Calculations on MgAg2Cd in Fm-3m with PBE yield a volume of 18.9 Å³/atom. In the lab, MgAg2Cd (Fm-3m) shows a volume of 18.29 Å³/atom (diffraction).
Calculations on ordered PdIn0.25Al0.75 in P21 with r2SCAN yield a volume of 15.3 Å³/atom.
Calculations on titanium tin carbide MAX phase in P63/mmc with r2SCAN yield a magnetic moment of 0.00 μB/atom.
With r2SCAN, we obtain for MgAlCH in P3m1 a density of 2.35 g/cm³, an energy above competing phases of 78 meV/atom and a cohesive energy of 3.95 eV/atom.
Calculations on SrAgAs in P63/mmc with r2SCAN+rVV10 yield a volume of 24.4 Å³/atom. In experiments on it, the volume is 24.55 Å³/atom (diffraction).
With r2SCAN, we obtain for Ir2In2B in Immm a volume of 15.9 Å³/atom.
Calculations on the (120) surface plane of Ba3PdO in Pnma with r2SCAN+rVV10 yield a surface energy of 0.55 J/m2.
With r2SCAN, we obtain for the (001) surface plane of BaPt2Al2 in I4/mmm a surface energy of 0.83 J/m2.
Calculations on Tl2AgI3 in R-3 with r2SCAN+rVV10 yield a magnetic moment of 0.00 μB/atom.
With r2SCAN+rVV10, we obtain for the (001) surface plane of Ti2OsAu2 in I4/mmm a work function of 5.13 eV.
With r2SCAN, we obtain for Pr3Pt2 in R-3 a density of 9.97 g/cm³, an energy above competing phases of 8 meV/atom and a states at Fermi level of 0.89 per eV per atom.
With PBEsol, we obtain for HfO2: the (−111) surface of monoclinic HfO2 with 2 F, 2 N, 1 O and 1 H added, structure a6862b an energy from the start of -0.75 eV.
With r2SCAN+rVV10, we obtain for scandium oxyhydroxide in Pnma a volume of 10.5 Å³/atom.
With r2SCAN+rVV10, we obtain for CsTl2I3 in Immm a density of 5.38 g/cm³, an energy above competing phases of 79 meV/atom and a cohesive energy of 2.64 eV/atom.
With r2SCAN, we obtain for Ba2PdAu in P21/m a density of 7.43 g/cm³, an energy above competing phases of -6 meV/atom, a cohesive energy of 3.58 eV/atom and a states at Fermi level of 0.60 per eV per atom.
With PBE, we obtain for the (20-21) surface plane of LaRhPb in P-62m a surface energy of 0.81 J/m2.